DFT results

According to r2SCAN+rVV10, IrPd3Si4 (space group Pm) (at 8 GPa) has a computed energy band gap of 0.0 eV. At the LAK level, Sn$_2$CGe (space group P6$_3$mc) shows a computed energy band gap of 0.0 eV. At the PBE0+D3(BJ) level, Y3In2Al2GaN8 (space group Cm) (-1.2% uniaxial strain along [100]) shows a computed energy band gap of 3.1 eV. According to HSEsol, BiSbTe$_3$ (space group P2/m) has a computed energy band gap of 0.4 eV. At the LAK level, ordered Mo$_{0.5}$W$_{0.5}$O$_3$ (space group P4mm) (+1.5% equibiaxial strain in (001)) shows a computed energy band gap of 0.6 eV. At the optB88-vdW level, ordered BiTe$_{0.5}$Se$_{0.5}$ (space group P3m1) (remark: doubtful: the gap is so narrow that the bands may be crossed or inverted) shows a computed energy band gap of 0.0 eV. According to HSE06 hybrid DFT, rhombohedral AlLaO$_3$ (space group R-3c) (at p = 9 GPa) has a computed energy band gap of 5.4 eV. In the lab, AlLaO3 (perovskite, R-3c) at ambient pressure shows a band gap of 5.6 eV. According to r2SCANh, βII-VLi$_3$O$_4$ (+1.5% equibiaxial strain in (001)) has a computed energy band gap of 5.3 eV. As measured, unstrained VLi3O4 (Pmn21) has an optical gap of 3.87 eV (single crystal, UV-visible transmission edge). According to HSE06 hybrid DFT, InAgCs$_2$Cl$_6$ (space group Fm-3m) (using the Cs$_2$AgInBr$_6$ cell parameters) has a computed energy band gap of 2.8 eV. At the AM05 level, ordered Hf$_{0.5}$Zr$_{0.5}$O$_2$ (space group P-4m2) shows a computed energy band gap of 4.2 eV. According to DFT-LDA, TiIn$_2$MnO$_6$ (space group P-6m2) has a computed energy band gap of 0.0 eV. At the WC level, MoTaO$_4$ (space group P-42$_1$m) shows a computed energy band gap of 0.0 eV. At the GW (G0W0@PBEsol) level, rock-salt PbTe (-0.5% equibiaxial strain in (001)) shows a computed energy band gap of 1.0 eV. Measurements on unstrained PbTe (Fm-3m) find a band gap of 0.29 eV (powder, diffuse reflectance). According to PW91, Pt2NiCuAl5 (space group P3m1) has a computed energy band gap of 0.0 eV. According to GLLB-SC, 2H delafossite AlAuO$_2$ (-0.5% equibiaxial strain in (0001)) has a computed energy band gap of 1.3 eV. According to DFT-LDA, CsRb$_3$Cl$_3$I (space group Pm-3m) (uniaxial [110] strain of -1%) has a computed energy band gap of 4.4 eV. According to DFT-LDA, willemite-II Si3N4 (space group I-43d) has a computed energy band gap of 3.9 eV. Measurements on Si3N4 (amorphous) find a band gap of 5.0 eV (stoichiometric). According to DFT-LDA, Eu4Ag3InAs4 (space group P-6m2) has a computed energy band gap of 0.0 eV. According to vdW-DF-cx, ordered SnS$_{0.5}$Se$_{0.5}$ (space group R-3m) has a computed energy band gap of 0.0 eV. At the r2SCAN0 level, ordered Ge$_{0.2}$Si$_{0.8}$C (space group I-4m2) (using the PbSi$_4$C$_5$ cell parameters) shows a computed energy band gap of 3.1 eV. According to HSE06@PBE, SiSn (space group P63mc) has a computed energy band gap of 0.9 eV. At the DFT (PBEsol) level, cubic SrF$_2$ shows a computed energy band gap of 6.6 eV. According to HSE06 hybrid DFT, cubic WO$_3$ ((001)-plane biaxial strain: +2%, cell clamped out of plane) has a computed energy band gap of 1.4 eV. When unstrained WO3 (phase not stated) is measured, the band gap is 2.8 eV (indirect, approximate). At the GW (G0W0@PBEsol) level, hexagonal GaS shows a computed energy band gap of 2.4 eV. When it is measured, the band gap is 2.53 eV.